DFT results

Crystal & Space group & Case & Theory & Remark & ε(0) & experiment \\
\hline
Sr2BiI & R-3m & - & DFT-PBEsol & doubtful & 13.9 & - \\
K2NiF4-type Sr₂TiO₄ & - & sheared by +4.5% between the [100] and [001] axes & DFT-PBEsol & - & 63.6 & unstrained Sr2TiO4 (Ruddlesden-Popper n=1, I4/mmm): static permittivity 37.4 (ceramic, 300 K, dielectric measurement) \\
orthorhombic perovskite SrZrO₃ & Pnma & - & DFT-PBEsol & - & 37.4 & static permittivity 30 (ceramic, at 11 GHz) \\
K4HCl2Br & P2/m & - & DFT-PBEsol & - & 7.9 & - \\
ZnHgS2 & I-42d & - & DFT-PBEsol & doubtful & 14.9 & - \\
LiTaSe₃ & R3c & - & DFT-r2SCAN & doubtful: the cells may differ in a second way, such as a distortion that only some of them made, so their differences needn't come from the stated change & 39.8 & - \\
ZrMo2O8 & C2/c & -2% uniaxial strain along [100] & DFT-r2SCAN & - & 13.3 & - \\
CsKAuBi & Ama2 & - & DFT-r2SCAN & doubtful & 12.7 & - \\